YMoN2 (P-1) by DFT (r2SCAN) => heat of formation -1.17 eV/atom
monoclinic Cu$_2$GeS$_3$ by r²SCAN+rVV10 => heat of formation -0.41 eV/atom [observed: formation enthalpy = -213.7 kJ/mol (298 K, EMF with Cu4RbCl3I2 solid electrolyte)]